Simulation summary

According to PBE0, shcherbinaite (vanadium(V) oxide) (+1% biaxial strain in (100), no Poisson relaxation) has a computed energy band gap of 4.14 eV. As measured, unstrained V2O5 (layered bulk V2O5, Pmmn) has an optical gap of 2.35 eV (optical measurement from earlier literature).
At the DFT-PBE level, hexagonal NbVCP [No. 187] (remark: doubtful: it includes the strain energy of another functional's geometry) shows an enthalpy of formation of -0.76 eV per atom.
According to DFT-PBE, rutile-type zirconium dioxide (+2.4% biaxial strain in (100), no Poisson relaxation) has an E(ε) − E(0) of 20.50 meV atom⁻¹ and an average in-plane stress (tensile positive) of 10.33 GPa.
At the HSE06@PBE level, rhombohedral aluminium carbide [No. 166] (+1.6% isotropic strain within the (0001) plane) shows a computed energy band gap of 2.27 eV. Experimentally, unstrained Al4C3 (R-3m) has a band gap of 2.0 eV (approximate value).
According to DFT (r2SCAN), YCo4B [P6/mmm] (no spin) has a density of states within about 0.4 eV of the Fermi energy of 1.348 states/eV per atom.
At the PBE+U level, Rb3MnO3 [P21/c] shows a unit-cell edge length a of 7.034 Å, a lattice constant b of 12.05 Å, a c of 7.182 Å and a β (conventional cell) of 98.80 °. Experimentally, it has a = 6.924, b = 11.765, c = 7.066 Å (single crystal, single-crystal X-ray diffraction, on the paper's own axes).
According to DFT-PBEsol, aluminum antimonide has a νH of 0.273, an estimated Vickers hardness (empirical correlation) of 4.388 GPa, a longitudinal sound velocity vl (polycrystalline) of 4.682 km/s, a S-wave velocity of the polycrystalline material of 2.617 km/s and a θD from the mean sound velocity of 282.0 K. Experimentally, it has a Poisson's ratio of 0.268 (isotropic average of measured elastic constants), a Knoop hardness of 4 GPa, a longitudinal speed of sound of 4.91 km/s, a transverse speed of sound of 2.84 km/s and a Debye temperature of 292 K (zincblende, 300 K).
At the SevenNet-0+D3(BJ) (machine-learned potential) level, tetragonal ZnSnO₂ [No. 99] (remark: doubtful: it relaxed to a cell whose proportions differ from the given one's by over 8%) shows an atomic volume of 15.1 Å^3/atom.
According to MACE-MPA-0 (machine-learned potential), cubic NbHfPb₂O₆ [No. 225] has an atomic volume of 14.1 Å^3/atom.
At the DFT-PBEsol level, hexagonal NbLiNCl [No. 187] (at 3 GPa) shows a density of states within about 0.2 eV of the Fermi energy of 0.516 states/eV per atom.
At the DFT-PBEsol level, tetragonal NiKNaF₄ [No. 107] shows a crystallographic density Dx of 3.375 g/cm3, a mean NN distance of 2.105 Å, a unit-cell edge length a of 3.961 Å, a c of 12.34 Å and an average distance from the Ni site to its 6 nearest neighbors of 1.985 Å.
According to DFT-PBE, rhombohedral WTa₄C₅ [No. 166] (-1.5% isotropic strain within the (0001) plane) has a density of states within about 0.2 eV of the Fermi energy of 0.329 states/eV per atom, an E(ε) − E(0) of 9.449 meV atom⁻¹ and an average in-plane stress (tensile positive) of -9.203 GPa.